Compound; Space group; System; experiment; Theory; Cell volume per atom [A^3/atom]
beta1-NiZn; -; -1.5% uniaxial strain along [100]; unstrained NiZn (P4/mmm): volume 12.19 Å³/atom (diffraction); PET-OMat-S (machine-learned potential); 12.0
SnGe2N4; Imma; -2% biaxial strain in the (001) plane; -; PET-OMAD-S (machine-learned potential); 10.8
GeSi2; P3m1; +1% uniaxial strain along [0001]; -; LDA; 20.4
Ba2LuVO6; Fm-3m; -; -; PBE+U; 14.0
HfTi2V2N5; Immm; -; -; SevenNet-l3i5 (machine-learned potential); 9.9
CaAg; Cmcm; -0.5% biaxial strain in the (001) plane; unstrained CaAg (Cmcm): volume 27.05 Å³/atom (diffraction); MACE-MPA-0 (machine-learned potential); 27.2
ZrTa3C4; C2/m; +1% biaxial strain in the (001) plane; -; r2SCAN; 11.7
Al4Se3S; P3m1; -; -; r2SCAN+D3(BJ); 24.1